DFT results

PBEsol run on Nb2InC MAX phase finished: phonon resistivity ρ_ph perpendicular to c at T = 300 K = 17.61 μΩ cm, c-axis electron-phonon resistivity at 300 K = 33.42 μΩ cm, e-ph coupling constant = 0.330, electronic MFP λ_e (T = 300 K) = 7.460 nm
PBEsol run on In2BAs2Sb in I-4m2 finished: electronic DOS in a window of about ±0.2 eV centered on the Fermi energy = 0.223 states/eV per atom
PBEsol run on cubic Na3Sb finished: B_0 = 23 GPa
PBEsol run on cubic BaCl2 in Fm-3m, at 2 GPa finished: calculated smallest valence-to-conduction band gap at the same k-point = 5.497 eV
PBEsol on HSE06 bands with spin–orbit coupling run on 2H-SnS2, +1% biaxial strain in the (0001) plane finished: μ_n (directional avg., T = 300 K) = 73.46 cm2/V·s, electron mobility (strain-plane average, 300 K) = 76.85 cm2/V·s, μ_e at 300 K (⊥ strained plane) = 66.69 cm2/V·s, one-third of the trace of the hole mobility tensor at 300 K = 20.64 cm2/V·s, average hole mobility in the strained plane at 300 K = 6.242 cm2/V·s, hole drift mobility perpendicular to the plane of strain (T = 300 K) = 49.45 cm2/V·s [experiment: unstrained SnS2 (P-3m1): electron mobility 51.5 cm²/(V s) (295 K, Hall mobility, highest value in a review's table)]
SevenNet-l3i5 (machine-learned potential) run on TaZrC2 in P-6m2 finished: ΔE_f = -0.18 eV per atom
HSE06@PBE run on ordered Mg0.5Zn0.5S0.5Se0.5 in Pmm2, +2.4% biaxial strain in the (010) plane finished: calculated energy band gap = 2.85 eV
PBEsol run on scheelite-type PbMoO4 finished: G_VRH = 26.63 GPa, Hill-averaged Young's modulus = 71.42 GPa, stiffness matrix element C11 = 114.0 GPa, stiffness matrix element C12 = 70.09 GPa, stiffness matrix element C13 = 54.05 GPa [experiment: shear modulus 24 GPa, Young's modulus 66 GPa, C11 108 GPa (single crystal, 293 K), C12 63.2 GPa (single crystal, 293 K), C13 50.7 GPa (experiment of Gabrielyan 1975)]
MACE-MPA-0 (machine-learned potential) run on B2 AuZn in Pm-3m, +0.5% uniaxial strain along [111] finished: elastic strain energy = 0.135 meV atom⁻¹, longitudinal stress in uniaxial tension (+) or compression (−) = 0.531 GPa
PBEsol run on wurtzite GaN in P63mc, +1.6% biaxial strain in the (11-20) plane (remark: without LO-TO splitting) finished: maximum zone-center phonon frequency (no LO-TO splitting) = 656 1/cm [experiment: unstrained GaN (P63mc): highest zone-centre phonon 692 cm⁻¹ (300 K, inelastic x-ray scattering)]
PBEsol run on CaMgS2 in P4/mmm finished: transverse wave speed c_T in a polycrystalline solid = 4.146 km s⁻¹, θ_D from the mean sound velocity = 502.6 K
PBEsol run on ordered AlAs0.5Sb0.5 in P-4m2, at 1 GPa finished: cell volume per atom = 25.6 Å3/atom